DFT results

crystal, symmetry, theory, result, expt.
WGeSi, I4mm, DFT (LDA), formation enthalpy -0.2 eV atom⁻¹, -
wurtzite InN, "P63mc, No. 186", TPSS, atomic volume 16 Å3/atom, volume = 15.39 Å³/atom (diffraction)
Ti2CO2, "I-4m2, No. 119", r²SCAN+rVV10, atomic volume 12 Å3/atom, -
Ti-W-Co compound Ti3WCo8, "R3m, No. 160", EAM (force field), frequency of the lowest Γ-point optical mode (negative values denote imaginary frequencies) 62.87 cm⁻¹, -